{"compound": "AlPt₂Mo₄Nb", "space_group": "P4̄m2, #115", "method": "DFT-HSE06", "theoretical band gap [eV]": 0.00}
{"compound": "AuIn₂LaO₆", "space_group": "P1̄, #2", "method": "DFT-PBEsol", "formation energy [eV/atom]": -1.68}
{"compound": "Zn₃Al", "space_group": "Pm3̄m, #221", "system": "constrained to the AlPd₃ lattice", "method": "HISS", "remark": "without LO-TO splitting", "highest zone-center phonon [cm-1]": 262}
{"compound": "Al₄In₂As₃PSb₂", "space_group": "C2, #5", "method": "DFT-HSE06", "theoretical band gap [eV]": 1.19}
{"compound": "ordered GeS₁.₅Se₀.₅", "space_group": "Cm, #8", "method": "r2SCAN+D3(BJ)", "formation energy [eV/atom]": -0.39}
{"compound": "ordered In₀.₂Ga₀.₈Sb", "space_group": "R3m, #160", "system": "at 6 GPa", "method": "DFT-r2SCAN", "lowest optical phonon at the zone centre (negative if imaginary) [cm⁻¹]": 25.11}
{"compound": "ordered Cd₀.₂Hg₀.₂Zn₀.₆Se", "space_group": "R3m, #160", "method": "Stillinger-Weber (force field)", "volume [Å³/atom]": 24.7}
{"compound": "rock-salt TiC", "system": "uniaxially strained by +0.75% along [001]", "method": "HSE03", "volume [Å³/atom]": 10.0, "observed": "unstrained TiC (Fm-3m): volume 10.13 Å³/atom (diffraction)"}